TiCo7 (space group Fm-3m, cubic), lattice fixed to that of TiRh7 by r²SCAN+rVV10 (remark: doubtful) -> net magnetic moment μ 1.4 μ_B/atom
ZrVBi (space group I4/mmm, tetragonal) by MGGAC -> net magnetic moment μ 0.3 μ_B/atom
CoSnCl5F (space group P1, triclinic), under 2 GPa by r²SCAN -> net magnetic moment μ 0.4 μ_B/atom
ZrMoSe4 (space group C2/m, monoclinic) by optB86b-vdW -> net magnetic moment μ 0.1 μ_B/atom
Ag2FeSnS4 (space group Fmm2, orthorhombic) by HSEsol -> net magnetic moment μ 0.0 μ_B/atom
GeCrTe3 (space group R-3, rhombohedral) by rVV10 -> net magnetic moment μ 0.6 μ_B/atom; vs experiment: saturation moment per atom = 0.6 μB (layered van der Waals honeycomb, single crystal, 2 K, isothermal magnetization)
Mn3PtN (space group P-4m2, tetragonal) by MS-B86bl -> net magnetic moment μ 0.0 μ_B/atom
Mn2Fe2HfZrSi4 (space group C222) by AM05 -> net magnetic moment μ 0.8 μ_B/atom